{"compound": "tetragonal NiPd4AlP", "space_group": "P4/mmm", "method": "r2SCAN", "density of states at the Fermi level [per eV per atom]": 0.14}
{"compound": "monoclinic RbSnPO4", "space_group": "P2_1/m", "method": "r2SCAN+SOC", "valence-band spin splitting [meV]": 0.00, "valence-band spin-splitting coefficient α [eV Å]": 0.00, "magnitude of the conduction-band spin splitting [meV]": 0.00, "spin-splitting coefficient α for conduction electrons [eV Å]": 0.00}
{"compound": "CaGaBi2", "space_group": "P4/mmm", "method": "r2SCAN+rVV10", "DOS at EF with SOC [per eV per atom]": 0.34}
{"compound": "monoclinic PdBiAs2", "space_group": "C2/m", "method": "r2SCAN", "principal EFG component Vzz at the Bi site [×10²¹ V/m²]": 49.9, "ηQ(Bi)": 0.60, "unsigned quadrupole coupling constant (QCC) of Bi [MHz]": 510, "Bi NQR frequency ν_NQR (highest line) [MHz]": 82.4, "principal EFG component Vzz at the As site [×10²¹ V/m²]": -11.9, "ηQ(As)": 0.47}
{"compound": "tetragonal MnAu5Sb", "space_group": "P4/mmm", "method": "r2SCAN", "unsigned quadrupole coupling constant (QCC) of Sb [MHz]": 116, "Sb NQR frequency ν_NQR (highest line) [MHz]": 34.9}
{"compound": "monoclinic Cs3LaCe2Te6", "space_group": "C2/m", "method": "r2SCAN+rVV10", "E_form [eV atom⁻¹]": -1.71}
{"compound": "orthorhombic Mg3Zn2Ga", "space_group": "Cmmm", "method": "r2SCAN", "ε2^inter(3 eV)": 12, "ε2^inter(5 eV)": 1.5}
{"compound": "spinel cadmium gallium oxide", "space_group": "Fd-3m", "method": "r2SCAN", "E_form [eV atom⁻¹]": -1.86, "observed": "formation enthalpy -1356 kJ/mol (298 K, Kubaschewski's thermochemical tables)"}